Pb2SSe (P4mm), Au substituting for Pb (next to 4 S and 2 Se), 12.5% Au by TM -> calculated maximum gap around the Fermi energy 0.379 eV, calculated energy gap between occupied and unoccupied states 0.000 eV; vs measured: undoped PbS0.5Se0.5 (alloy, Fm-3m): band gap 0.33 eV (300 K)
(1 0 0) Al1 As1 In1 Sb1 surface (Pmn2_1), 15.1 Å film by LDA -> electron affinity (EA) 4.26 eV
stannite-type Cu2HgSnTe4, Li atom occupying a Cu lattice site, 25% Li by PBEsol0 -> calculated maximum gap around the Fermi energy 1.270 eV, calculated energy gap between occupied and unoccupied states 1.270 eV
Co7 Nb4 Ti2 (R3m), Al atom occupying a Ti lattice site (15-fold site), 1 in 8 by r²SCAN (remark: doubtful) -> mean density of states in a window of roughly ±0.4 eV centred on EF 1.057 states/eV per atom, spin polarization near the Fermi level -8.87 %, total magnetic moment per cell 25.05 Bohr magnetons, maximum atom-resolved spin moment 1.817 Bohr magnetons
Ni2 Pt3 Ru1 (Amm2) by GGA-PBEsol -> atomic volume 13.3 Å3/atom
ScNi6Si6 (P6/mmm) by HSE -> elastic stiffness c33 462.7 GPa, elastic stiffness c44 95.70 GPa, Hill-averaged Poisson ratio 0.293
h-YInO3, Gd atom occupying an Y lattice site (site 2 of 2), 1 in 6 by HSE -> calculated maximum gap around the Fermi energy 3.526 eV, calculated energy gap between occupied and unoccupied states 3.526 eV, total magnetic moment per cell 7 Bohr magnetons, maximum atom-resolved spin moment 6.941 Bohr magnetons; vs measured: undoped YInO3 (P63cm): band gap 3.8 eV (powder, diffuse reflectance edge)
Al2 Sr1 Te4 (P4/nbm) by HSE -> calculated maximum gap around the Fermi energy 2.181 eV, calculated energy gap between occupied and unoccupied states 2.181 eV
(1 0 0) As1 In2 Pd3 surface (Cmc2_1), 11.6 Å film by BEEF-vdW (remark: doubtful: the cells may differ in a second way, such as a distortion that only some of them made, so their differences needn't come from the stated change) -> work function φ 4.44 eV
(1 0 0) Bi2 In3 Sr2 surface (C2/m), 11.2 Å film by HSE -> work function φ 3.62 eV
Co1 Ge1 Sc1, (10-10) slab, about 11 Å thick (on the ordered crystal's own axes), with Hf for the outermost Sc by LDA (remark: doubtful) -> maximum atom-resolved spin moment 0.002 Bohr magnetons
Ge1 Si1 Zr3 (C2/m), In atom occupying a Si lattice site, 1 in 6 by HSE -> mean density of states in a window of roughly ±0.4 eV centred on EF 0.602 states/eV per atom
Sr1 Zn11 (I4_1/amd) by r2SCAN+SOC (remark: doubtful: it includes the strain energy of another functional's geometry) -> ΔHf -0.20 eV/atom
Hf3Ti4TaN8 (R-3m), neutral Ti vacancy (site 1 of 2), 32-atom cell by GGA-PBEsol -> mean density of states in a window of roughly ±0.4 eV centred on EF 0.330 states/eV per atom
Ba2GaTe4 (P21/m), P substituting for Te (site 2 of 3), 1 in 16 by r²SCAN (remark: doubtful: the k-mesh, or the interpolation on it, may be too coarse) -> ΔE_sub 2.06 eV
(1 1 0) Mg1 Sc3 Zn1 surface (Cmcm), 9.1 Å film by EV93 -> mean density of states in a window of roughly ±0.2 eV centred on EF 1.220 states/eV per atom
(3 1 1) L12 Fe3Pt surface (Pm-3m), 5.5 Å film by r²SCAN -> surface energy σ 2.26 J m⁻²
S1 Si1 Sr3 (Imma) by MACE-MPA-0 (machine-learned potential) -> atomic volume 34.4 Å3/atom
Ba1 Ge1 Pd2 (P6_3/mmc) by BLYP -> mean density of states in a window of roughly ±0.2 eV centred on EF 0.617 states/eV per atom
Al1 Co1 Ni1 Ti1 (F-43m), Pt atom occupying a Co lattice site, 1 in 8 by r²SCAN -> spin polarization near the Fermi level 3.90 %, total magnetic moment per cell 15.31 Bohr magnetons, maximum atom-resolved spin moment 1.409 Bohr magnetons
Pt2 Se10 Sn2 Ti1 (P3m1), Nb atom occupying a Pt lattice site (site 1 of 2), 1 in 6 by HISS -> calculated maximum gap around the Fermi energy 0.394 eV, calculated energy gap between occupied and unoccupied states 0.394 eV, maximum atom-resolved spin moment 0.739 Bohr magnetons
MnCo2Al (Fm-3m), (110) surface, 4.0 Å film by HSE -> mean density of states in a window of roughly ±0.2 eV centred on EF 0.382 states/eV per atom, spin polarization near the Fermi level -18.68 %, maximum atom-resolved spin moment 3.687 Bohr magnetons
Co5 Pd3 (P3m1) by HISS -> calculated bandgap energy 0.00 eV
Ga3 In2 Sb5 (F222), Sn atom occupying a Sb lattice site (next to 4 Ga and 2 Sb), 1 in 15 by r2SCAN+SOC (remark: doubtful: it includes the strain energy of another functional's geometry) -> ΔE_sub 0.07 eV
(11-20) Cl6 Cs1 In1 V1 surface (P312), 9.8 Å film by r²SCAN (remark: not the ground state; doubtful: the cell's symmetry or starting geometry may have kept it from a lower structure) -> slab thickness between the outermost nuclei 9.917 Å, separation of the closest pair of atoms 2.276 Å
CoSe2, (100) film, about 9 Å thick, with S for the outermost Se by LDA -> mean density of states in a window of roughly ±0.2 eV centred on EF 0.751 states/eV per atom
(1 0 0) In2 Pd1 surface (I4/mcm), 13.1 Å film by HSE -> calculated bandgap energy 0.00 eV
Ag3 Zr2 (P4/nmm) by PET-OMat-S (machine-learned potential) (remark: without LO-TO splitting) -> highest phonon wavenumber at q = 0 (without LO–TO splitting) 214 cm^-1
(0 1 0) Al4 Hf1 Ni2 Y1 surface (Amm2), 10.1 Å film by HISS -> work function φ 4.21 eV
C1 Mg1 N2 (R-3m), Er atom occupying a Mg lattice site, 1 in 16 by HSEsol (remark: doubtful) -> calculated maximum gap around the Fermi energy 1.231 eV
(10-10) Ge1 In1 O3 surface (P-31m), 4.6 Å film by GGA-PBEsol -> electron affinity (EA) 4.35 eV
Ge2 In1 La6 (P-62m) by GGA-PBEsol -> atomic volume 29.3 Å3/atom